First-principles data

TiTa [P3̄m1, #164] by PBE => formation energy 0.2 eV/atom
HfTi2NbO8 [Imm2] by r²SCAN => formation energy -3.3 eV/atom
C15 ThMg₂ by PET-OMat-S (machine-learned potential) => formation energy 0.0 eV/atom [observed: ThMg2 (phase not stated): formation enthalpy -7.5 kcal/mol (298 K)]
Sr₂TiNbO₆ [P4/mmm, #123] by SevenNet-0 (machine-learned potential) => formation energy -3.0 eV/atom
TiTaSi2 [P-6m2] by PBE => formation energy -0.4 eV/atom
NbW2MoS8 [Pmm2] by PBE+D3(BJ) => formation energy -1.0 eV/atom
PdNi3Si4 [Amm2] by PBE (remark: doubtful: it includes the strain energy of another functional's geometry) => formation energy -0.4 eV/atom
HgCdTe2 [P63mc] by r2SCAN+rVV10 (remark: doubtful: it includes the strain energy of another functional's geometry) => formation energy -0.3 eV/atom
2H-AuAlO₂ by PBEsol => formation energy -2.0 eV/atom
ScInSi2O7 [C2] by LDA (remark: doubtful: it includes the strain energy of another functional's geometry) => formation energy -3.1 eV/atom
WMoS₂Se₂ [P3m1, #156] by PBE (remark: doubtful: it includes the strain energy of another functional's geometry) => formation energy -0.7 eV/atom
Ag2CoGeO4 [P-3m1] by PBE+D2 (remark: doubtful: it includes the strain energy of another functional's geometry) => formation energy -0.8 eV/atom
cubic Laves phase ThIr₂ by PBEsol => formation energy -0.8 eV/atom [observed: formation enthalpy -234 kJ/mol (give or take 0.035, by high-temperature direct synthesis calorimetry)]
InBN₂ [Cmm2, #35] by LDA (remark: doubtful: it includes the strain energy of another functional's geometry) => formation energy -0.1 eV/atom
Ni₃Pd₃Sn₂ [Pmm2, #25] by MACE-MPA-0 (machine-learned potential) => formation energy -0.3 eV/atom
Hf₂Ti₃Mo₃N₈ [Pm, #6] by PET-MAD-S 1.6 (machine-learned potential) => formation energy -1.4 eV/atom